DFT results

Task: estimate the GGA-PBEsol result for sodium hydride (NaH) (Fm-3m) (uniaxially strained by +2.4% along [001], zero transverse strain).
Answer: ε(0) 10.0

Q: What does GGA-PBE give for NbNO (I4₁md) (pressurized to 8 GPa)?
A: The ε(0) is 58.7.

Task: estimate the GGA-PBE result for YScInN3 (P3m1) (+3% shear strain between [11-20] and [1-100]).
Answer: ε(0) 51.7

Q: What does GGA-PBE give for Na₂HCl (R-3m) (under biaxial strain of +0.5% in the (10-10) plane)?
A: The ε(0) is 10.5.

Q: What does GGA-PBEsol give for sodium chloride (NaCl)?
A: The ε(0) is 6.0.
Experiment gives it a static permittivity of 5.9.

Task: estimate the PBE+D3(BJ) result for α-zinc chloride.
Answer: ε(0) 5.5

Q: What does GGA-PBEsol give for spinel Y₂CdS₄ (Fd-3m) ((001)-plane biaxial strain: +3%, cell clamped out of plane) (remark: doubtful)?
A: The ε(0) is 15.9.

Task: estimate the GGA-PBE result for SiGeO₄ (Cmmm).
Answer: ε(0) 13.4

Task: estimate the GGA-PBE result for hafnium germanate (HfGeO₄) (Cmmm) (fixed HfSnO₄ cell) (remark: doubtful).
Answer: ε(0) 61.7

Q: What does PBE+D3(BJ) give for InGaS₂ (P-3m1) (under biaxial strain of +1.5% in the (0001) plane) (remark: doubtful)?
A: The ε(0) is 9.8.

Task: estimate the GGA-PBEsol result for In2S3 (Cc).
Answer: ε(0) 11.5
As measured, In2S3 (β, I41/amd) has a static permittivity of 13.5 (300 K, n-type).

Q: What does GGA-PBE give for gamma-copper(I) iodide (F-43m) (pressurized to 4 GPa)?
A: The ε(0) is 7.4.
In the lab, CuI (F-43m) at ambient pressure shows a static permittivity of 6.5.

Task: estimate the GGA-PBEsol result for Mg₂ZnO₃ (P-3m1) (under biaxial strain of -1% in the (0001) plane).
Answer: ε(0) 10.4

Q: What does GGA-PBEsol give for HfNF (F-43m)?
A: The ε(0) is 28.4.

Task: estimate the GGA-PBEsol result for Mg3CTe (Pm-3m) (+1.6% biaxial strain in the (001) plane) (remark: doubtful).
Answer: ε(0) 30.5

Task: estimate the GGA-PBE result for HZO (HfZrO₄) (Cmmm) (under biaxial strain of +0.5% in the (001) plane).
Answer: ε(0) 34.9
Experimentally, Hf0.5Zr0.5O2 (alloy, Pca21) has a static permittivity of 36 (10 nm film, 1 kHz, zero bias, oxygen-rich (10 s ozone dose), ferroelectric, small-signal capacitance).

Q: What does GGA-PBE give for HfSiC₂ (P3m1) (under biaxial strain of -1.5% in the (11-20) plane) (remark: doubtful)?
A: The ε(0) is 18.7.

Q: What does DFT-LDA give for tetragonal ZrOS (P4/nmm) (+1% biaxial strain in the (001) plane) (remark: doubtful)?
A: The ε(0) is 21.3.

Task: estimate the r2SCAN+D4 result for Al₃BAs₄ (P-43m).
Answer: ε(0) 10.9

Q: What does GGA-PBEsol give for SrBaF₄ (P4/mmm)?
A: The ε(0) is 8.0.

Task: estimate the r2SCAN meta-GGA result for Al₄PAs₃ (Amm2).
Answer: ε(0) 10.0

Task: estimate the GGA-PBEsol result for ScYN₂ (P3m1) (fixed ScInN₂ cell).
Answer: ε(0) 12.1

Q: What does GGA-PBEsol give for matlockite-type PbFBr?
A: The ε(0) is 42.3.

Q: What does GGA-PBEsol give for MgZnTe₂ (P3m1)?
A: The ε(0) is 9.7.